crystal; symmetry; case; functional; remark; result; expt.
C3Hf2W; P-3m1; -; DFT-PBEsol; -; calculated VBM–CBM gap 0.00 eV; -
AuGa; P6_3/mmc; -; MACE-MPA-0 (machine-learned potential); -; volume per atom 19.7 Å^3/atom; AuGa (Pnma): volume 17.14 Å³/atom (diffraction)
Ge2SeTe; Pm; -; DFT-PBEsol; -; "speed of sound (shear waves, polycrystal) 2.219 km s⁻¹; Debye characteristic temperature from elastic data 251.8 K"; -
Pb4Se3Te; R3m; -; DFT (r2SCAN); -; calculated VBM–CBM gap 0.92 eV; -
CNTi3V; Imm2; -; DFT (LDA); -; volume per atom 12.0 Å^3/atom; -
MgAg2SiSe4; Pmn21; -; DFT-PBEsol; -; volume per atom 24.4 Å^3/atom; -
Na2Ag3F4Br; Cm; -; PET-MAD-S 1.6 (machine-learned potential); -; ΔH_f -1.67 eV per atom; -
Cd2Ga2O5; R3m; -; MACE-MPA-0 (machine-learned potential); without LO-TO splitting; highest phonon wavenumber at q = 0 (without LO–TO splitting) 552 cm^-1; -
Cu2ZnZr; Fm-3m; -; DFT-PBEsol; -; ΔH_f -0.25 eV per atom; -
Cu3PTe4; P-43m; -; HISS; -; lowest optical-branch frequency at the BZ center (negative for an imaginary mode) 57.60 cm^-1; -
As4HgPb2Zn; I-4; -; DFT (r2SCAN); -; DOS within ~0.2 eV of E_F 0.069 states/eV per atom; -
BPt2; I4/mcm; with the lattice vectors of Co2B; DFT (r2SCAN); -; "average nearest-neighbor distance ⟨d_NN⟩ 2.114 angstrom; average Pt-site bond length (15 nearest neighbors) 2.453 angstrom"; -
In3Ru; P4_2/mnm; +2% equibiaxial strain in (110), other strain components zero; DFT (r2SCAN); -; "strain-induced change in total energy 11.56 meV/atom; avg. in-plane stress (+ = tension) 3.919 GPa"; -
Cu3Ti4W; P4/mmm; -; hybrid DFT (HSE06); -; "DOS within ~0.2 eV of E_F 0.522 states/eV per atom; spin polarization near the Fermi level -1.09 %; maximum local spin moment 1.041 μ_B"; -
GeS2; P42/nmc; -; r2SCAN+D3(BJ); -; "a-axis length 3.472 angstrom; c-axis lattice parameter 10.99 angstrom; density ρ 3.429 g cm⁻³; average nearest-neighbor distance ⟨d_NN⟩ 2.233 angstrom; distance from sulfur to the closest atom in its first coordination shell 2.233 angstrom; maximum distance from S to its first-shell neighbors 2.233 angstrom"; "a = 3.469, c = 10.975 Å (powder, Rietveld refinement); GeS2 (orthorhombic, Fdd2): density 2.94 g/cm³ (single crystal)"
B4 zinc oxide; -; ε_biax = +1.6% in the (10-10) plane; GLLB-SC; -; calculated smallest valence-to-conduction band gap at the same k-point 2.216 eV; unstrained ZnO (wurtzite, P63mc): band gap 3.2 eV
TiTa2Mn; P4/mmm; -; HISS+SOC; -; calculated VBM–CBM gap 0.00 eV; -
GaInSSe; P6_3mc; -; HSE06+D3(BJ); without LO-TO splitting; highest phonon wavenumber at q = 0 (without LO–TO splitting) 322 cm^-1; -
stannite Cu2HgGeS4; I-42m; -; DFT (r2SCAN); -; "density ρ 5.515 g cm⁻³; average nearest-neighbor distance ⟨d_NN⟩ 2.304 angstrom; a-axis length 5.507 angstrom; c-axis lattice parameter 10.49 angstrom; average Hg-site bond length (4 nearest neighbors) 2.567 angstrom"; density 5.5339 g/cm³ (low-temperature tetragonal, calculated from X-ray cell), a = 5.48, c = 10.532 Å (powder X-ray diffraction)
ZrCu2Ga; Fm-3m; -; hybrid DFT (HSE06); -; "DOS within ~0.2 eV of E_F 0.238 states/eV per atom; mean Fermi velocity ⟨v_F⟩ 9.273 10⁵ m/s; isotropic shear modulus μ (Hill approximation) 46.28 GPa; E_VRH 124.5 GPa; elastic stiffness coefficient c11 170.2 GPa; elastic stiffness coefficient c12 115.2 GPa"; -
MoAs2; Pa-3; -; hybrid DFT (HSE06); -; "DOS within ~0.4 eV of E_F 0.520 states/eV per atom; spin polarization near the Fermi level 36.49 %; maximum local spin moment 2.341 μ_B"; -
aluminum monotelluride (AlTe); Fm-3m; -; LAK; -; DOS within ~0.4 eV of E_F 0.359 states/eV per atom; -
MgZn2Se3; P31m; -; DFT-PBEsol; -; ΔH_f -0.84 eV per atom; -
Mg4ZnCdS6; C2/m; at 15 GPa; DFT-PBEsol; -; static k value 13.7; -